First-principles data

According to DFT-PBE, TiNbGe$_2$ (Cmmm, No. 65) (biaxially strained by -1.5% in the (001) plane) has an average volume per atom of 16.4 Å^3/atom.
According to DFT-PBEsol, Ba$_6$AgIn (P$\bar{6}$m2, No. 187) (at 0.5 GPa) has an average volume per atom of 40.3 Å^3/atom.
According to EAM (force field), Cu$_{15}$Al$_4$ (P4/mmm, No. 123) (biaxially strained by -1% in the (001) plane) has an average volume per atom of 12.3 Å^3/atom.
At the DFT-PBE level, AuPb$_2$Si$_2$ (Aea2, No. 41) shows an average volume per atom of 23.7 Å^3/atom.
According to DFT-PBEsol, Cu$_5$FBr$_4$ (I4/mmm, No. 139) (at 3 GPa) has an average volume per atom of 17.2 Å^3/atom.
According to DFT-PBE, LiInAsCl (P-6m2) has an average volume per atom of 28.7 Å^3/atom.
At the rev-vdW-DF2 level, HfNbN$_2$ (P$\bar{6}$m2, No. 187) shows an average volume per atom of 13.0 Å^3/atom.
At the DFT (r2SCAN) level, V$_2$GeO$_4$F$_2$ (Pnma, No. 62) (biaxially strained by -2% in the (100) plane) shows an average volume per atom of 11.1 Å^3/atom. Experimentally, unstrained V2GeO4F2 (Pnma) has a volume of 11.33 Å³/atom (diffraction).
At the EAM (force field) level, Mo (Fm-3m) shows an average volume per atom of 17.5 Å^3/atom. When Mo (Im-3m) is measured, the volume is 15.57 Å³/atom (diffraction).
At the rev-vdW-DF2 level, diamond-cubic Ge shows an average volume per atom of 23.5 Å^3/atom. When it is measured, the volume is 22.64 Å³/atom (298 K, diffraction).
At the SevenNet-0 (machine-learned potential) level, HfSnO$_4$ (P2$_1$/c, No. 14) shows an average volume per atom of 12.7 Å^3/atom.
At the MACE-MPA-0 (machine-learned potential) level, tetragonal Sr2HfRuO6 (I4/m, no. 87) (-1% biaxial strain in the (001) plane) shows an average volume per atom of 13.1 Å^3/atom.
At the DFT-PBEsol level, NbMnC (I$\bar{4}$m2, No. 119) shows an average volume per atom of 12.0 Å^3/atom.
At the MACE-MPA-0 (machine-learned potential) level, Zn$_3$PBi (Pmm2, No. 25) (biaxially strained by +1.6% in the (001) plane) shows an average volume per atom of 22.9 Å^3/atom.
At the PET-OMat-S (machine-learned potential) level, TiSiO4 (Cmmm) shows an average volume per atom of 9.4 Å^3/atom.
At the DFT (r2SCAN) level, B$_2$SbAs (P$\bar{4}$m2, No. 115) shows an average volume per atom of 15.9 Å^3/atom.
According to DFT-PBE, VW$_2$MoSi$_8$ (P2/m, No. 10) (biaxially strained by +2% in the (010) plane) has an average volume per atom of 14.0 Å^3/atom.
At the DFT (LDA) level, 6R-CaSi2 (R-3m) shows an average volume per atom of 20.7 Å^3/atom. In experiments on CaSi2 (P-3m1), the volume is 22.25 Å³/atom (diffraction).
At the PET-MAD-S 1.6 (machine-learned potential) level, PdAu (R$\bar{3}$m, No. 166) shows an average volume per atom of 16.3 Å^3/atom.
According to DFT-PBEsol, Ga5Al3As2Sb6 (Pm) (+2.4% uniaxial strain along [010]) has an average volume per atom of 27.6 Å^3/atom.
At the rVV10 level, PbSe (F-43m) shows an average volume per atom of 40.8 Å^3/atom. In the lab, PbSe (Fm-3m) shows a volume of 28.45 Å³/atom (120 K, diffraction).
At the DFT-PBE level, KIrIn (F$\bar{4}$3m, No. 216) shows an average volume per atom of 26.3 Å^3/atom.
According to PET-OMAD-S (machine-learned potential), YAlB$_2$N$_4$ (R3m, No. 160) has an average volume per atom of 9.5 Å^3/atom.
At the PBE+D3 level, alpha-Li$_3$Sb shows an average volume per atom of 19.0 Å^3/atom. When it is measured, the volume is 19.88 Å³/atom (diffraction).